Calculations on cobalt substituting for aluminum (Co_Al) in Al6Ge5 in R-3c (site fraction 1/24) with r2SCAN yield a lattice constant a of 11.38 Å, a lattice constant c of 11.65 Å, a mean distance from the doped site to its 5 nearest neighbours of 2.422 Å and a change in volume per atom of -1.177 %.

With PBEsol, we obtain for silicon substituting for gallium (Si_Ga) in GaBPAs in R3m (at a (0001) biaxial strain of -1.2% (ordered structure's axes), site fraction 1/7) a calculated widest gap near the Fermi level of 0.456 eV and a calculated gap between filled and empty levels of 0.000 eV.

With r2SCAN, we obtain for Si substituting for O (next to 4 La) in La2Zr2O7 in Fd-3m (1 in 28) a calculated widest gap near the Fermi level of 2.434 eV and a calculated gap between filled and empty levels of 1.651 eV.

Calculations on MgSc4AgZn2 in C2/m with r2SCAN yield a volume of 19.9 Å³/atom.

Calculations on Bi substituting for Si in Cu2SiSe3 in Cmc21 (1 in 6) with BEEF-vdW (remark: doubtful: it includes the strain energy of another functional's geometry) yield a substitution energy of 0.91 eV.

Calculations on the (001) face of ScCuSSe in C2/m (film 11.7 angstroms in thickness) with HSEsol yield a calculated band gap of 1.98 eV.

With r²SCAN-L, we obtain for the (100) face of Ni5Al3 in Pbam (film 9.9 angstroms in thickness) (remark: doubtful: it includes the strain energy of another functional's geometry) a surface energy of 2.18 J/m2.

With PBEsol, we obtain for Ba2UCoO6 in Fm-3m a bulk modulus of 130 GPa.

Calculations on the (11-20) face of BaSrZnAl in R3m (film 8.9 angstroms in thickness) with HSE12 (remark: doubtful: it includes the strain energy of another functional's geometry) yield a surface energy of 0.57 J/m2.

Calculations on nickel substituting for silicon (Ni_Si) in X1-Lu2SiO5 (site fraction 1/4) with r²SCAN+rVV10 yield a net spin moment of the cell of 2 μB and a largest spin moment on one atom of 1.209 μB.

With r²SCAN+SOC, we obtain for the (101) face of Rh4CuAl5 in P4/mmm (film 11.6 angstroms in thickness) a calculated band gap of 0.00 eV.

With r2SCAN, we obtain for the (11-20) face of Mo2O3 in R-3c (film 9.3 angstroms in thickness) a calculated band gap of 0.00 eV.

With r2SCAN, we obtain for Zr2Ti3Ge4 in P21/c a lattice constant a of 6.948 Å, a lattice constant b of 6.932 Å, a lattice constant c of 6.777 Å, a density of 6.669 g/cm³, a mean distance to the nearest neighbour of 2.599 Å and a β of the conventional cell of 109.8 °.

Calculations on ruthenium substituting for gallium (Ru_Ga) in L12 Fe3Ga (site fraction 1/8) with PBEsol+DMFT yield a largest lasting moment of a d shell in the paramagnet of 1.827 μB and a largest instantaneous moment of a d shell of 2.349 μB.

With r2SCAN, we obtain for CaIn2Ir4Sn4 in I-42m a volume of 21.5 Å³/atom.

Calculations on the (10-11) surface of VW8Mo4 in R-3m (11.4 Å film) with PBEsol yield a surface energy of 3.81 J/m2.

With PBEsol, we obtain for the (100) face of DyCuSb2 in P4/nmm (film 4.3 angstroms in thickness) a work function of 3.85 eV.

With HSE06, we obtain for a neutral indium monovacancy (V_In) in Mg4Pd3In in P4/mmm (32-atom supercell) a density of states within about 0.4 eV of the Fermi level of 0.284 states/eV per atom.

With HSEsol, we obtain for the (001) face of BaAs2P in C2/m (film 13.5 angstroms in thickness) a calculated band gap of 0.95 eV.

With MACE-MPA-0 (machine-learned potential), we obtain for Co4BC in Fdd2 (remark: doubtful: it relaxed to a cell whose proportions differ from the given one's by over 8%) a bulk modulus of 199 GPa.

With r²SCAN+SOC, we obtain for the (111) surface of Sc2Rh6B in Fm-3m (18.3 Å film) (remark: doubtful: it includes the strain energy of another functional's geometry) a surface energy of 2.27 J/m2.

With r2SCAN, we obtain for a (001)-oriented slab of Zn3In (approximately 8 Å thick, with Pb on the outermost In sites) (remark: doubtful) a density of states within about 0.2 eV of the Fermi level of 0.171 states/eV per atom.

Calculations on zirconium substituting for barium (Zr_Ba) in BaAg2In2 in Cmme (site fraction 1/6) with r²SCAN+SOC (remark: doubtful: it includes the strain energy of another functional's geometry) yield a substitution energy of 2.49 eV.

Calculations on GaNbO4 in P2/c with PBEsol yield a volume of 10.6 Å³/atom. In the lab, GaNbO4 (C2) shows a volume of 12.59 Å³/atom (diffraction).

With PBEsol, we obtain for HoAu2 in I4/mmm a lattice constant a of 3.691 Å, a lattice constant c of 8.980 Å, a density of 15.17 g/cm³, a mean distance to the nearest neighbour of 2.991 Å and a shortest distance between two atoms of 2.991 Å. In the lab, it shows a = 3.677, c = 8.94 Å (diffraction).

Calculations on SrIn2SnO6 in R-3 with MACE-MPA-0 (machine-learned potential) (remark: without LO-TO splitting) yield a top optical phonon of 537 cm-1.

With PBEsol, we obtain for the (001) surface of CsI4 in P21/c (20.4 Å film) an ionization energy of 5.47 eV.

With PBEsol, we obtain for magnesium substituting for molybdenum (Mg_Mo) in β-MoB2 in R-3m (site fraction 1/8) a density of states within about 0.4 eV of the Fermi level of 0.232 states/eV per atom.

Calculations on Ag2In3Sn2 in C2/m with SG4 (remark: doubtful: it includes the strain energy of another functional's geometry) yield an energy of formation of 0.01 eV/atom.

With PBEsol+DMFT, we obtain for neutral interstitial carbon (C_i) in MnPdNi2 in P4/mmm (32-atom supercell) a largest lasting moment of a d shell in the paramagnet of 3.681 μB and a largest instantaneous moment of a d shell of 3.814 μB.

Calculations on Sc4AuGa3 in P4/mmm with WC yield a density of states within about 0.4 eV of the Fermi level of 0.688 states/eV per atom.

With LDA, we obtain for Ni3P in Cmcm a density of states within about 0.2 eV of the Fermi level of 0.437 states/eV per atom.